Calculated properties

Crystal, Symmetry, measured, Method, Remark, Result
defect chalcopyrite mercury selenogallate, #82, "a = 5.715, c = 10.78 Å (defect chalcopyrite, 298 K)", LAK, -, lattice constant a 5.907 Å; lattice constant c 11.026 Å
rock-salt TmAs, Fm-3m, a = 5.711 Å (NaCl type), BLYP, -, lattice constant a 5.828 Å
EuIr2Si2, #139, "a = 4.084, c = 10.111 Å (300 K, synchrotron powder diffraction)", PBE+D3, -, lattice constant a 4.076 Å; lattice constant c 10.038 Å
HgIn2Te4, #121, "a = 6.186, c = 12.37 Å (defect stannite)", PBEsol, -, lattice constant a 6.194 Å; lattice constant c 12.495 Å
tetragonal Mn2Sb, P4/nmm, "a = 4.08, c = 6.56 Å (Cu2Sb type)", LAK, -, lattice constant a 4.318 Å; lattice constant c 6.575 Å
Tm2S3 (dithulium trisulfide), #206, "a = 12.449 Å (θ, Mn2O3 type)", optB86b-vdW, -, lattice constant a 12.453 Å
MoSi2-type Hf2Cu, -, "a = 3.17, c = 11.133 Å (MoSi2 type)", vdW-DF2, -, lattice constant a 3.239 Å; lattice constant c 11.373 Å
stibnite diantimony trisulfide, #62, "a = 11.282, b = 3.83, c = 11.225 Å (diffraction, on the paper's own axes)", revPBE, it relaxed far from the starting structure, lattice constant a 15.580 Å; lattice constant b 3.888 Å; lattice constant c 11.357 Å
α-ditantalum carbide, #164, "a = 3.104, c = 4.941 Å (Mo2C type, pseudohexagonal)", rev-vdW-DF2, -, lattice constant a 3.109 Å; lattice constant c 4.941 Å
Co2MnSn, Fm-3m, a = 5.989 Å (L2_1 (Heusler)), HSEsol, -, lattice constant a 6.061 Å
monoclinic samarium sesquioxide, -, "a = 14.16, b = 3.621, c = 8.84 Å (powder X-ray diffraction, on the paper's own axes)", B3LYP, -, lattice constant a 14.484 Å; lattice constant b 3.630 Å; lattice constant c 8.937 Å; cell angle β 100.36 degrees
BaAg2SnS4, I222, "a = 6.854, b = 7.127, c = 8.117 Å (diffraction, on the paper's own axes)", r²SCAN+rVV10, -, lattice constant a 6.854 Å; lattice constant b 7.139 Å; lattice constant c 8.085 Å
Sr2Co2O5, #46, "a = 15.778, b = 5.574, c = 5.47 Å (diffraction, on the paper's own axes)", BLYP, -, lattice constant a 16.470 Å; lattice constant b 5.549 Å; lattice constant c 5.453 Å
RbClO3 (rubidium chlorate), #160, "a = 6.089, c = 8.174 Å", PBE0, -, lattice constant a 6.030 Å; lattice constant c 9.049 Å
Heusler Ni2VSn, Fm-3m, a = 6.04 Å (L2_1), revPBE, -, lattice constant a 6.101 Å
NaAl11O17 (sodium β-alumina), #194, "a = 5.615, c = 22.584 Å (β-Al2O3 type)", PBEsol, -, lattice constant a 5.611 Å; lattice constant c 22.626 Å
tetragonal triuranium silicide, -, "a = 6.02, c = 8.68 Å (tetragonal face-centered)", r²SCAN+D4, -, lattice constant a 5.946 Å; lattice constant c 8.528 Å
CaZn2N2, #164, "a = 3.464, c = 6.01 Å (powder X-ray diffraction)", LAK, -, lattice constant a 3.483 Å; lattice constant c 6.020 Å
Li2ZnSnSe4, #7, "a = 6.685, b = 7.03 Å (single crystal, 296 K, single-crystal X-ray diffraction, on the paper's own axes)", vdW-DF3-opt2, -, lattice constant a 6.735 Å; lattice constant b 7.061 Å; lattice constant c 10.695 Å; cell angle β 128.98 degrees
hexagonal perovskite Ba5Nb4O15, -, "a = 5.79, c = 11.794 Å (powder XRD)", optB86b-vdW, -, lattice constant a 5.800 Å; lattice constant c 11.781 Å
galenobismutite (PbBi2S4), -, "a = 11.79, b = 4.1, c = 14.59 Å (diffraction, on the paper's own axes)", r²SCAN+D3, -, lattice constant a 11.876 Å; lattice constant b 4.054 Å; lattice constant c 14.559 Å
Eu2O2(SO4) (europium oxysulfate), #15, -, r²SCAN+rVV10, -, lattice constant a 13.777 Å; lattice constant b 4.165 Å; lattice constant c 8.070 Å; cell angle β 107.40 degrees
CaMg2, P63/mmc, "a = 6.22, c = 10.1 Å (MgZn2 type (C14))", revPBE, -, lattice constant a 6.301 Å; lattice constant c 10.190 Å
Ni2ZrAl, #225, a = 6.12 Å, revPBE, -, lattice constant a 6.163 Å
ferroelectric tin hexathiohypodiphosphate, -, "a = 6.529, b = 7.485, c = 11.317 Å (on the paper's own axes)", MS2, -, lattice constant a 6.610 Å; lattice constant b 7.610 Å; lattice constant c 11.430 Å; cell angle β 124.28 degrees
Ba2V2Te2O11, P21/m, -, r²SCAN+rVV10, -, lattice constant a 7.435 Å; lattice constant b 7.641 Å; lattice constant c 9.550 Å; cell angle β 93.78 degrees
B2 YRh, -, "a = 3.407 Å (B2 (CsCl type), superlattice lines not detected)", r²SCAN0, -, lattice constant a 3.414 Å
Ru2VSi, Fm-3m, -, vdW-DF3-opt2, -, lattice constant a 5.902 Å
rock-salt sodium fluoride, #225, a = 4.64 Å (rock salt), vdW-DF3-opt2, -, lattice constant a 4.628 Å
cubic perovskite barium metatitanate, -, a = 3.996 Å (cubic perovskite), BLYP, -, lattice constant a 4.064 Å
K2WO4 (potassium orthotungstate), #12, "a = 12.39, b = 6.105, c = 7.56 Å (crystal structure determination, on the paper's own axes)", rev-vdW-DF2, -, lattice constant a 12.371 Å; lattice constant b 6.089 Å; lattice constant c 7.543 Å; cell angle β 115.70 degrees
H4B2O4 (tetrahydroxydiborane), #14, -, vdW-DF2, -, lattice constant a 7.676 Å; lattice constant b 7.793 Å; lattice constant c 7.050 Å; cell angle β 116.10 degrees